Computed values

With r²SCAN, we obtain for CZTS (Ama2) (+0.8% uniaxial deformation along [100]) an atomic volume of 20.0 Å^3/atom. In the lab, unstrained Cu2ZnSnS4 (I-4) shows a volume of 20.02 Å³/atom (293 K, diffraction).
With MACE-MPA-0 (machine-learned potential), we obtain for Cs5AuAs2 (R-3m) an atomic volume of 41.1 Å^3/atom.
Calculations on Al5Ni2Hf (I4/mmm) with vdW-DF3-opt1 yield an atomic volume of 14.4 Å^3/atom.
Calculations on Co21NiPt2 (Immm) (at 3 GPa) with GGA-PBEsol yield an atomic volume of 10.8 Å^3/atom.
With r²SCAN, we obtain for TiCu2Se2Te (Imm2) ((001) plane strained biaxially by +3%) an atomic volume of 23.9 Å^3/atom.
With r²SCAN, we obtain for Al4Cu4NiCo (Cm) an atomic volume of 12.9 Å^3/atom.
Calculations on MoCr2Ge (Ama2) with r²SCAN yield an atomic volume of 12.9 Å^3/atom.
Calculations on Pb6ScCa (P4/mmm) with r²SCAN yield an atomic volume of 28.5 Å^3/atom.